Computed values

* B2 NiSi in Pm-3m: PBE volume 11.4 A^3/atom [measured: NiSi (Pnma): volume = 12.09 Å³/atom (diffraction)]